Computed values

Task: estimate the SevenNet-l3i5 (machine-learned potential) result for Ca2Ir3As (calcium iridium arsenide) (R-3m) (remark: without LO-TO splitting).
Answer: highest zone-center phonon 240 cm⁻¹

Q: What does PET-OMat-S (machine-learned potential) give for FePdCu2 intermetallic (P4mm) (remark: without LO-TO splitting)?
A: The highest zone-center phonon is 251 cm⁻¹.

Task: estimate the PET-OMat-S+D3(BJ) (machine-learned potential) result for N2SiSr (I-42d) (keeping the SrGeN2 lattice) (remark: without LO-TO splitting).
Answer: highest zone-center phonon 834 cm⁻¹

Task: estimate the DFT-PBEsol result for NbMo4Pt2Ru intermetallic (P-4m2) (remark: without LO-TO splitting).
Answer: highest zone-center phonon 256 cm⁻¹

Task: estimate the hybrid DFT (HSE06) result for Mg3MoN4 (magnesium molybdenum nitride) (Pmn21) (remark: without LO-TO splitting).
Answer: highest zone-center phonon 910 cm⁻¹

Q: What does DFT (r2SCAN) give for CrB-type BNi (strained +6.75% in shear between [100] and [010]) (remark: without LO-TO splitting)?
A: The highest zone-center phonon is 795 cm⁻¹.

Q: What does hybrid DFT (HSE06) give for W3Rh5 intermetallic (Amm2) (remark: without LO-TO splitting)?
A: The highest zone-center phonon is 253 cm⁻¹.

Task: estimate the DFT-PBEsol result for half-Heusler PtSnZr (remark: without LO-TO splitting).
Answer: highest zone-center phonon 193 cm⁻¹

Q: What does DFT (r2SCAN) give for TaNbCo6Al4 intermetallic (I4/mmm) ((001) plane strained biaxially by -2.25%) (remark: without LO-TO splitting)?
A: The highest zone-center phonon is 437 cm⁻¹.

Task: estimate the hybrid DFT (HSE06) result for Fr2AuCl5 (P4/mmm) (on the lattice of Fr2CuCl5) (remark: without LO-TO splitting).
Answer: highest zone-center phonon 289 cm⁻¹

Task: estimate the PET-MAD-S 1.6 (machine-learned potential) result for ordered Hg0.125Zn0.875Se (P3m1) (remark: without LO-TO splitting).
Answer: highest zone-center phonon 239 cm⁻¹

Q: What does DFT-PBEsol give for GeO6Sc2Zn (R3) (remark: without LO-TO splitting)?
A: The highest zone-center phonon is 650 cm⁻¹.

Task: estimate the MACE-MPA-0 (machine-learned potential) result for PdCu2Ga (P4/mmm) (remark: without LO-TO splitting).
Answer: highest zone-center phonon 205 cm⁻¹

Q: What does PET-OMat-S+D3(BJ) (machine-learned potential) give for γ-InSe (R3m) (1.5 GPa) (remark: without LO-TO splitting)?
A: The highest zone-center phonon is 228 cm⁻¹.
Experimentally, InSe (gamma (layered), R3m) at ambient pressure has a highest zone-centre phonon of 227 cm⁻¹ (Raman).

Q: What does PET-OMat-S (machine-learned potential) give for Cr5S4 (chromium sulfide) (I4/m) (keeping the V5S4 lattice) (remark: without LO-TO splitting)?
A: The highest zone-center phonon is 370 cm⁻¹.

Q: What does DFT-PBEsol give for Cu3ZnGa2 intermetallic (P4/mmm) (remark: without LO-TO splitting)?
A: The highest zone-center phonon is 198 cm⁻¹.

Q: What does DFT (r2SCAN) give for In3Ga3As4Sb2 (P3m1) (remark: without LO-TO splitting)?
A: The highest zone-center phonon is 257 cm⁻¹.

Task: estimate the DFT (r2SCAN) result for Ba5In intermetallic (P4/mmm) ((100) plane strained biaxially by -2.4%) (remark: without LO-TO splitting).
Answer: highest zone-center phonon 88 cm⁻¹

Task: estimate the PET-OMat-S (machine-learned potential) result for VMo5 (Cmmm) (remark: without LO-TO splitting).
Answer: highest zone-center phonon 276 cm⁻¹

Task: estimate the DFT-PBEsol result for Mg2CdSc6In3 (C2/m) (+1.2% biaxial strain in the (100) plane) (remark: without LO-TO splitting).
Answer: highest zone-center phonon 286 cm⁻¹

Task: estimate the DFT-PBEsol result for Hf3MoN4 (hafnium molybdenum nitride) (I4/mmm) (remark: without LO-TO splitting).
Answer: highest zone-center phonon 545 cm⁻¹

Q: What does rVV10 give for AsB2GaN2 (P3m1) (keeping the GaB2N2P lattice) (remark: without LO-TO splitting)?
A: The highest zone-center phonon is 959 cm⁻¹.

Task: estimate the DFT (r2SCAN) result for cubic Laves phase Co2Nb (remark: without LO-TO splitting).
Answer: highest zone-center phonon 359 cm⁻¹

Task: estimate the MACE-MPA-0 (machine-learned potential) result for CuGeHf4N2 (P-6m2) (remark: without LO-TO splitting).
Answer: highest zone-center phonon 336 cm⁻¹

Task: estimate the PET-OMAD-S (machine-learned potential) result for Hf2WAl3 intermetallic (R-3m) (remark: without LO-TO splitting).
Answer: highest zone-center phonon 484 cm⁻¹

Task: estimate the DFT-PBEsol result for BaGeIrO6 (P312) (remark: not the ground state; doubtful; without LO-TO splitting).
Answer: highest zone-center phonon 694 cm⁻¹

Q: What does DFT (r2SCAN) give for Pb3S2Se4Sn3 (C2) (ε_biax = +1% in the (010) plane, all other strains zero) (remark: without LO-TO splitting)?
A: The highest zone-center phonon is 187 cm⁻¹.

Q: What does DFT-PBEsol give for Ag4TiTe4 (I-42m) (-1.5% biaxial strain in the (110) plane) (remark: without LO-TO splitting)?
A: The highest zone-center phonon is 254 cm⁻¹.

Task: estimate the MACE-MPA-0 (machine-learned potential) result for S8Si2TaY (I-4m2) (remark: without LO-TO splitting).
Answer: highest zone-center phonon 531 cm⁻¹

Task: estimate the DFT-PBEsol result for Pt3Au2 (P-3m1) (+2% biaxial strain in the (11-20) plane) (remark: without LO-TO splitting).
Answer: highest zone-center phonon 149 cm⁻¹

Task: estimate the DFT (r2SCAN) result for AlCo2Ni (P4/mmm) (remark: without LO-TO splitting).
Answer: highest zone-center phonon 354 cm⁻¹

Task: estimate the hybrid DFT (HSE06) result for Hf5Mo intermetallic (Cmmm) (remark: without LO-TO splitting).
Answer: highest zone-center phonon 204 cm⁻¹